crystal	symmetry	system	method	remark	result	experiment
Ba<sub>2</sub>GdInSe<sub>5</sub>	Cmc2<sub>1</sub>, No. 36	-	r2SCAN	-	magnetization M 0.00 μB/atom	-
Y<sub>2</sub>Mo<sub>3</sub>Ge<sub>4</sub>	Pnma, No. 62	-	r2SCAN	-	magnetization M 0.00 μB/atom	-
ceria (ceric oxide)	-	-	derived from r2SCAN, and from the RPA on the lowest face (on RPBE's orbitals, with r2SCAN's relaxation)	-	RPA Griffith toughness 0.622 MPa √m	-
Zr<sub>2</sub>ZnGa<sub>3</sub>	Cm, No. 8	-	r2SCAN	-	volume per atom 17.3 Å³/atom	-
Sr<sub>3</sub>Ga<sub>4</sub>O<sub>9</sub>	P-1, No. 2	interstitial O	the study of a defect (r2SCAN, against HSE06's band edges)	-	defect formation energy at mid-gap under the most favorable growth conditions 1.73 eV; energy to form the interstitial from its elemental reservoir at a mid-gap Fermi level 0.63 eV	-
scheelite-type strontium molybdate(VI)	I4<sub>1</sub>/a, No. 88	-	r2SCAN+rVV10	-	formation enthalpy -2.81 eV/atom	formation enthalpy = -1548 kJ/mol, or -2.674 eV/atom (powder, 298.15 K, solution calorimetry)
Ca3PdGe3	C2/m	-	r2SCAN	-	formation enthalpy -0.80 eV/atom	-
Y6Bi17TiO36	P1	-	r2SCAN	the magnetic order is undecided	magnetization M 0.02 μB/atom	-
Li<sub>4</sub>Bi<sub>2</sub>O<sub>5</sub>	P-1, No. 2	-	HSE06	-	calculated minimum direct energy gap 3.59 eV; calculated band gap with SOC 3.47 eV	-
BaAu<sub>3</sub>Ge	I4mm, No. 107	(112)-oriented surface	r2SCAN	-	r²SCAN adsorption energy E<sub>ads</sub> of molecularly adsorbed H<sub>2</sub>O -0.73 eV	-
perovskite strontium cerium oxide	-	-	HSE06	-	calculated minimum direct energy gap 4.22 eV; calculated band gap with SOC 3.99 eV	-
Lu<sub>6</sub>In<sub>5</sub>AlO<sub>18</sub>	Cm, No. 8	-	r2SCANh	-	calculated bandgap 3.38 eV	-
ordered CdGe<sub>0.5</sub>Si<sub>0.5</sub>P<sub>2</sub>	I-4, No. 82	elements: metals	r2SCAN+rVV10	-	minimum site-exchange energy of two unlike atoms 0.03 eV	-
CaRuO<sub>4</sub>	P-1, No. 2	-	r2SCAN	-	formation enthalpy -1.81 eV/atom	-
double perovskite barium zinc tungstate	-	-	r2SCAN+rVV10	-	volume per atom 13.3 Å³/atom	volume = 13.37 Å³/atom (diffraction)
monoclinic calcium pyroniobate	-	substitutional Ge impurity at the Nb site	r2SCAN, against HSE06's band edges	-	E<sub>C</sub> − E<sub>D</sub> 3.15 eV; E<sub>A</sub> − E<sub>V</sub> 1.46 eV; depth of the deepest CTL from the closest band edge 1.46 eV; defect-related photoluminescence (PL) peak energy 1.71 eV; classical barrier for nonradiative carrier capture 0.49 eV	-